Within HSE06@PBE, 4H diamond (C) [P63/mmc] is found to have a computed band gap of 5.67 eV. Experiment gives C (diamond, Fd-3m) a band gap of 5.5 eV (298 K). cubic lead hafnium oxide [Pm-3m] was studied in HSE06, where its computed band gap equals 3.52 eV. Experiment gives PbHfO3 (perovskite, Pbam) a band gap of 3.4 eV (optical measurement). Within PBE, an isolated sheet of ordered TlCl0.5I0.5 is found to have a computed band gap of 2.25 eV. NiSbSe4 [P2/m] was studied in PBEsol, where its computed band gap equals 0.00 eV. Within HSE06@PBE, an isolated sheet of tungsten(IV) selenide is found to have a computed band gap of 2.06 eV. Within PBE0@PBE, cadmium metastannate [R32] (biaxially strained by -3% in the (11-20) plane) is found to have a computed band gap of 2.72 eV. Experiment gives unstrained CdSnO3 (Pnma) an optical gap of 3.0 eV (at an unstated temperature). Within PBE0@PBE, caesium sulphide [P4_2/mnm] is found to have a computed band gap of 2.65 eV. Within PBEsol, Sn3P2S3 [P-62m] is found to have a computed band gap of 0.00 eV. MoNb4C2N3 [R-3m] (at 5 GPa) was studied in AM05, where its computed band gap equals 0.00 eV. Within PBEsol, indium manganese tin telluride (In2MnSnTe4) [I-42m] (biaxially strained by +0.8% in the (001) plane) is found to have a computed band gap of 0.00 eV. Within HSE06, ordered PbHf0.5Ti0.5O3 [P4mm] is found to have a computed band gap of 3.54 eV. double perovskite Ba2CoMoO6 (biaxially strained by +1% in the (001) plane) was studied in PBEsol, where its computed band gap equals 0.00 eV. Within GW (G0W0 from LDA), zinc blende cadmium(II) sulfide is found to have a computed band gap of 2.01 eV. Measurements on it find a band gap of 2.4 eV (sphalerite). Within PBEsol, tantalum mononitride [I4_1md] is found to have a computed band gap of 0.57 eV. As measured, TaN (ε, hexagonal B35) has a band gap of 0 eV (a metal, no gap). An isolated sheet of lead monoxide (keeping the SnO lattice) was studied in LDA (remark: doubtful: it relaxed to a cell whose proportions differ from the given one's by over 8%), where its computed band gap equals 2.42 eV. Ga3As2P [I-4m2] was studied in PBE0, where its computed band gap equals 2.08 eV. Within B3LYP, thortveitite-type manganese(II) pyrovanadate (biaxially strained by +1% in the (100) plane) is found to have a computed band gap of 1.75 eV. In the lab, unstrained Mn2V2O7 (beta, monoclinic thortveitite-like, C2/m) shows a band gap of 1.75 eV (powder, UV-vis diffuse reflectance). Within TPSS, ordered PdNiSi0.5Ge1.5 [Pm] is found to have a computed band gap of 0.00 eV. In2PSb [P3m1] (on the lattice of In2AsSb) was studied in HSE06, where its computed band gap equals 0.00 eV. InGa2As2Sb [I-4m2] (+1.2% shear strain between [110] and [001]) was studied in PBEsol, where its computed band gap equals 0.00 eV. zirconium hafnium oxide (Zr2HfO6) [I4/mmm] (at 4.5 GPa) was studied in HSE06@PBE, where its computed band gap equals 5.46 eV. Within GW (G0W0 from PBE), rhombohedral potassium niobium oxide [R3m] is found to have a computed band gap of 3.83 eV. rock-salt ZnO [Fm-3m] was studied in PBE0@PBE (remark: doubtful: the step to a band edge, which was taken from another method's bands, may not hold here), where its computed band gap equals 3.14 eV. Measurements on ZnO (phase not stated) find a band gap of 3.35 eV (bulk literature value). magnesium dichloride [Pnnm] was studied in PBE, where its computed band gap equals 4.95 eV. In the lab, MgCl2 (R-3m) shows a band gap of 9.2 eV. ordered Hf0.5Zr0.5O2 [P-4m2] (keeping the HfGeO4 lattice) was studied in HSEsol, where its computed band gap equals 6.03 eV. lead zirconium tin oxide (Pb2ZrSnO6) [P4mm] was studied in LDA, where its computed band gap equals 2.22 eV. cadmium scandium tin oxide (CdSc2SnO6) [P-3m1] was studied in HSE06, where its computed band gap equals 1.47 eV. Within PBEsol, PdBi2 intermetallic [Pnnm] is found to have a computed band gap of 0.00 eV. When PdBi2 (α, C2/m) is measured, the band gap is 0 eV (a metal, no gap). Within r2SCAN, B2 RhFe [Pm-3m] is found to have a computed band gap of 0.00 eV. 33R-carborundum (-1.5% uniaxial deformation along [11-20]) was studied in PBEsol, where its computed band gap equals 1.71 eV. When unstrained SiC (33R, R3m) is measured, the band gap is 3.0 eV. Ag5CuSn6 [P-3m1] (-0.5% biaxial strain in the (0001) plane) was studied in PBE+D3(BJ), where its computed band gap equals 0.00 eV. Within PBEsol, cesium copper silver oxide (Cs6CuAgO2) [P-6m2] (-1.5% biaxial strain in (0001), no Poisson relaxation) is found to have a computed band gap of 1.51 eV.